## tetragonal Ge1 O4 Zn2 [I-42m, No. 121]
DD-r²SCANH results
calculated direct band gap: 5.500 eV
experimental value: Ge1 O4 Zn2 (R-3): band gap 4.4 eV (powder, diffuse reflectance)